Calculated properties

Task: estimate the hybrid DFT (HSE06) result for zinc-blende AlP.
Answer: calculated Eg (direct) 4.20 eV
In the lab, it shows a smallest direct gap of 3.6 eV (298 K).

Task: estimate the hybrid DFT (HSE06) result for PbLaAlS₄ [#4].
Answer: calculated Eg (direct) 3.32 eV and calculated Eg (with SOC) 2.79 eV

Q: What does hybrid DFT (HSE06) give for AgCuI2 [P4/nmm]?
A: The calculated Eg (direct) is 2.26 eV.

Q: What does hybrid DFT (HSE06) give for PtGa₂Cl₆ [#225]?
A: The calculated Eg (direct) is 2.57 eV.

Q: What does optB86b-vdW give for Ca₄(SeO₃)Se₃ [#160]?
A: The calculated Eg (direct) is 1.79 eV.

Q: What does HSE06+D3 give for Sc(SeH)S [#36]?
A: The calculated Eg (direct) is 2.35 eV, the density is 3.16 g/cm^3 and the formation energy with respect to competing phases is 64 meV atom⁻¹.

Task: estimate the hybrid DFT (HSE06) result for α-BiB₃O₆.
Answer: calculated Eg (direct) 5.81 eV, density 4.73 g/cm^3 and formation energy with respect to competing phases -7 meV atom⁻¹
Experiment gives it a density of 5.01 g/cm³.

Task: estimate the hybrid DFT (HSE06) result for half-Heusler ScPtSb.
Answer: calculated Eg (direct) 1.31 eV

Q: What does hybrid DFT (HSE06) give for chalcopyrite AgGaS₂ [#122]?
A: The calculated Eg (direct) is 2.25 eV.
When AgGaS2 (I-42d) is measured, the band gap is 2.64 eV (chalcopyrite).

Task: estimate the hybrid DFT (HSE06) result for KLiF₂ [#122].
Answer: calculated Eg (direct) 8.74 eV

Q: What does hybrid DFT (HSE06) give for Ge₂Br [#164]?
A: The calculated Eg (direct) is 0.92 eV.

Task: estimate the hybrid DFT (HSE06) result for HBO₂ [#166].
Answer: calculated Eg (direct) 10.17 eV and density 3.35 g/cm^3
Experimentally, HBO2 (cubic, P-43n) has a density of 2.487 g/cm³ (single crystal).

Task: estimate the r²SCAN+rVV10 result for half-Heusler YPtSb.
Answer: calculated Eg (direct) 0.55 eV
In experiments on YPtSb (F-43m), the band gap is 0.16 eV (high-temperature resistivity).

Task: estimate the hybrid DFT (HSE06) result for Rb6Hg3Ge4O12 [P1].
Answer: calculated Eg (direct) 3.41 eV

Task: estimate the r²SCAN+rVV10 result for RbB₂F₇ [#44].
Answer: calculated Eg (direct) 8.57 eV

Task: estimate the DFT (r2SCAN) result for Sr₂GaTaO₆ [#87].
Answer: calculated Eg (direct) 4.61 eV